Computed values

B4PAsSb2 (space group P3m1) was studied in PBEsol, where its formation energy equals 0.20 eV/atom.
Within PBE, AlGaAsSb (space group R3m) (+1% isotropic strain within the (0001) plane) is found to have a strain normal to the (0001) plane of -0.460 %.
Within PBE+D3(BJ), PbHg5S6 (lead mercury sulfide) (space group Pm) is found to have a computed band gap of 0.80 eV.
Within LDA, ZrPbO2Se (space group P4/mmm) (at a pressure of 20 GPa) is found to have a volume of 15.6 Å³/atom.
CsCl-type SiRu (space group Pm-3m) was studied in AM05+SOC, where its density of states within about 0.2 eV of the Fermi level equals 0.113 states/eV per atom.
Within PBE, Mg2ZrTiO6 (magnesium zirconium titanium oxide) (space group I4mm) (at a pressure of 5 GPa) is found to have a density of 3.644 g/cm³, a mean distance to the nearest neighbour of 1.917 Å and a shortest distance from Ti to another atom of 1.740 Å.
Zr2TaNbN4 (zirconium tantalum niobium nitride) (space group Pmm2) was studied in rVV10, where its volume equals 11.7 Å³/atom.
Within PBEsol, intermetallic CoPt2Cu (space group P-6m2) is found to have a net magnetic moment of 0.59 μB/atom.
ZnHgSeTe (space group R3m) was studied in PBE, where its formation energy equals -0.34 eV/atom.
Within PET-OMAD-S (machine-learned potential), NaC8 (sodium carbide) (space group Fddd) is found to have a lowest optical phonon at the zone centre (negative if imaginary) of 58.63 cm⁻¹.
Within PBEsol, ReCu2Cl6 (rhenium copper chloride) (space group R-3) (remark: not the ground state; doubtful: it includes the strain energy of another functional's geometry) is found to have a formation energy of -0.57 eV/atom.
hexagonal diamond Si (-1.5% isotropic strain within the (0001) plane) was studied in PBEsol, where its volume equals 19.6 Å³/atom. Measurements on unstrained Si (Fd-3m) find a volume of 20.02 Å³/atom (298 K, diffraction).
Within PW91, a 2D sheet of AsI3 is found to have an ionization energy of 6.11 eV.
A15 IrTi3 (-2% isotropic strain within the (111) plane) was studied in r2SCAN, where its density of states within about 0.2 eV of the Fermi level equals 1.146 states/eV per atom, its energy relative to the unstrained cell equals 2.753 meV/atom and its mean in-plane stress, positive in tension equals -3.130 GPa.
BiBr3 (bismuth bromide) (space group P6322) (-4.5% isotropic strain within the (0001) plane) was studied in LDA, where its mean electron effective mass equals 0.55 m_e.
Within PBEsol, intermetallic WTi2 (space group I4/mmm) (+1.5% isotropic strain within the (001) plane) is found to have a lattice constant a of 3.239 Å, a lattice constant c of 9.255 Å, a density of 9.561 g/cm³, a mean distance to the nearest neighbour of 2.702 Å, a shortest distance from W to its first shell of neighbours of 2.702 Å and a longest distance from W to its first shell of neighbours of 2.702 Å.
Within WC, GaZnPS (space group R3m) (-0.5% isotropic strain within the (0001) plane) is found to have an energy relative to the unstrained cell of 0.546 meV/atom and a mean in-plane stress, positive in tension of -0.882 GPa.
Within WC, NaLuTi2O6 (space group Amm2) is found to have a mean electron effective mass of 1.45 m_e.
Within PET-OMAD-S (machine-learned potential), YSc2AlN4 (yttrium scandium aluminum nitride) (space group R3m) is found to have a formation energy of -1.75 eV/atom.
Within LAK, Mo2Ru2CN3 (space group P3m1) (at 12 GPa) is found to have a density of states within about 0.2 eV of the Fermi level of 0.779 states/eV per atom.
HgSnSTe (space group Pmm2) was studied in PET-OMAD-S (machine-learned potential) (remark: without LO-TO splitting), where its highest zone-center phonon frequency equals 205 cm-1.
BaSrPb2O6 (barium strontium lead oxide) (space group Cmmm) was studied in PBE, where its lowest optical phonon at the zone centre (negative if imaginary) equals -81.43 cm⁻¹.
WGeSi (space group Cmcm) (+1.6% uniaxial deformation along [100], cell otherwise fixed) was studied in SCAN, where its energy relative to the unstrained cell equals 4.836 meV/atom and its uniaxial stress, positive in tension equals 6.866 GPa.
LaYS3 (lanthanum yttrium sulfide) (space group P3m1) (+1.2% [0001] uniaxial strain) was studied in PBE, where its mean transverse strain equals -0.370 %.